Computed values

- FrNiFeF6 (space group Imma): r2SCAN+U hole effective mass along a 1.1 mₑ, effective hole mass parallel to b 17 mₑ, c-axis hole effective mass 37 mₑ
- zirconium iron phosphide ZrFeP (space group P4/nmm): r²SCAN unscreened Drude plasma frequency ħω_p 2.37 eV, smallest principal value of unscreened ħω_p 2.10 eV, energy of the lowest-lying plasmon 19.42 eV, LSPR quality factor −ε′/ε″ (λ = 633 nm) 0.11, solar absorptivity of the opaque material 43 %, luminous transmittance of a 10 nm thick film 26 %
- AsSbSr (space group Cmm2): r2SCAN+rVV10 computed bandgap energy 0.00 eV
- radium yttrium fluoride RaY2F8 (space group C2/m): r²SCAN shortest Y–F distance 2.25 Å, shortest Ra–F distance 2.81 Å
- calcium palladium gold germanide CaPdAuGe (space group P4/nmm): r²SCAN density 8.59 g/cm3
- C22H36N6NiO2S4 (space group P-1): r2SCAN+rVV10 computed bandgap energy 1.33 eV
- potassium calcium neptunium fluoride K2CaNpF8 (space group I-4m2): HSE computed Eg^dir 4.16 eV
- intermetallic Mg9In2Bi (space group P4/mmm): r²SCAN (remark: metallic, and in good metals electrons carry most of the heat) ratio of bulk to shear moduli (K/G) 2.10, longitudinal sound velocity vL 4.25 km s⁻¹, transverse wave speed cT 2.29 km s⁻¹, average sound velocity 2.56 km s⁻¹, characteristic Debye temperature Θ 268 K, κ_min 0.61 W m⁻¹ K⁻¹
- C9H17NO6 (space group P21): r2SCAN+rVV10 energy above hull (E_hull) 132 meV atom⁻¹, E_coh per atom 4.48 eV/atom, density 1.54 g/cm3
- Ba2PdPtAu6 (space group C2/m): r²SCAN plasma energy 3.65 eV, square root of the mean-square Fermi velocity 7.02 ×10⁵ m/s, interconnect figure of merit ρλ 27.3 ×10⁻¹⁶ Ω m², minimum plasma energy ħω_p 3.13 eV, ωp,max 3.91 eV, ρ × λ (best axis) 24.2 ×10⁻¹⁶ Ω m²
- BrCl5Sr3 (space group C2/m): r2SCAN+rVV10 zz component of the Br electric-field-gradient tensor in its principal axis system -6.37 ×10²¹ V/m², ηQ(Br) 0.40, Br quadrupolar coupling constant CQ (absolute value) 47.5 MHz, highest Br NQR frequency 24.4 MHz
- sodium cadmium uranium oxide Na4CdUO6 (space group C2/m): r²SCAN ΔE(VB1–VB2) 0.00 eV
- CuFr4O7Si2 (space group P-1): r²SCAN average on-site plus induced spin moment μs per Cu 1 μB
- intermetallic CaMg6In4 (space group P-6m2): r²SCAN small-sphere absorption in water over the 400–700 nm range 9.6 μm²/μm³, small-sphere absorption in water over the 700–1350 nm range 4.1 μm²/μm³
- beta-MgC2O4·2H2O (space group Fddd): r2SCAN+rVV10 1s orbital population per H atom (occupied states) 0.4, centre of gravity of the occupied H 1s states with respect to the top of the valence band -6.67 eV, 2p orbital population per C atom (occupied states) 1.9, centre of gravity of the occupied C 2p states with respect to the top of the valence band -5.97 eV, 2p orbital population per O atom (occupied states) 4.9, centre of gravity of the occupied O 2p states with respect to the top of the valence band -3.10 eV
- Ba4(HF2)(PF6)3F4 (space group P-1): r²SCAN hole effective mass along a 1.4 mₑ
- cubic perovskite BaFeO3: r2SCAN+U relative change in magnetic moment per unit volumetric strain, (dM/M)/(dV/V) 0.27, modulus of hydrostatic compression 149 GPa; vs observed: bulk modulus = 120 GPa (powder X-ray diffraction in a diamond-anvil cell to 50 GPa)
- C2H9N4NaO3S (space group P-1): r2SCAN+rVV10 electron mass 8° off the a-axis 4.4 mₑ, electron effective mass at 10° from the b axis 24 mₑ, electron effective mass me* at 10° from the (001) normal 44 mₑ
- Br2Cu2P8Se3 (space group Pbcm): r2SCAN+rVV10 shifted to the HSE06 gap refractive index along the a axis at 589 nm 2.82, index of refraction for b-polarized light (589 nm) 2.74, real part of the refractive index for E ∥ c at 589 nm 2.91
- apatite-type FGdNaO12P3Sr3: r²SCAN bulk elastic modulus 82 GPa
- manganese vanadium tungsten oxide MnVWO6 (space group P-1): r2SCAN+U elastic constant C24 7.5 GPa, elastic constant C25 -0.9 GPa, elastic constant C26 -1.3 GPa, elastic constant C34 4.0 GPa, elastic constant C35 -1.0 GPa, elastic constant C36 -1.6 GPa
- CS2Sc6 (space group P21/c): r²SCAN shortest Sc–C distance 2.25 Å, shortest Sc–S distance 2.55 Å
- nickel palladium telluride NiPd3Te8 (space group C2/m): r2SCAN+rVV10 real part ε1 of the complex permittivity for 633 nm light -21, imaginary part of the dielectric constant at a wavelength of 633 nm 21
- potassium lithium titanium arsenide K2LiTiAs2 (space group Ibam): r2SCAN+rVV10 conduction-band effective mass 1.50 mₑ
- CaFeN3 (space group Pmma): r²SCAN relative change in magnetic moment per unit volumetric strain, (dM/M)/(dV/V) 0.71, modulus of hydrostatic compression 69.7 GPa
- AgPbBiCl6 (space group P-31c): r2SCAN+rVV10 in-plane electron effective mass m*ab 1.3 mₑ, electron effective mass along the c axis 0.63 mₑ
- Tl2S (space group R3): HSE computed Eg^dir 1.50 eV, computed band-gap energy (incl. SOC) 1.22 eV, computed smallest direct gap including spin–orbit coupling (SOC) 1.34 eV; vs observed: band gap = 1.12 eV (anti-CdI2-type superstructure, optical absorption)
- intermetallic TiTa3Nb2 (space group Cmmm): r²SCAN Ti 3d projected DOS at the Fermi level (states/eV per Ti atom) 1.39, Ta 5d projected DOS at the Fermi level (states/eV per Ta atom) 1.04, Nb 4d projected DOS at the Fermi level (states/eV per Nb atom) 1.11
- Ba2PaWO6 (space group Fm-3m): r2SCAN+U W-site μ_spin magnitude (incl. SOC) 1.38 μB
- Br6Cl3Cs3Sb2 (space group P-3m1): r2SCAN+rVV10 conduction-band effective mass 0.43 mₑ
- intermetallic UNi4Zn (space group F-43m): r²SCAN 3d orbital population per Zn atom (occupied states) 9.9, band center ε_3d − EF of occupied Zn states -7.53 eV
- C6H4N2O7U (space group P212121): r2SCAN+rVV10 average Bader charge of U 3.10 e, average Bader charge of C 0.99 e, average Bader charge of O -1.15 e, average Bader charge of N -1.29 e, average Bader charge of H 0.40 e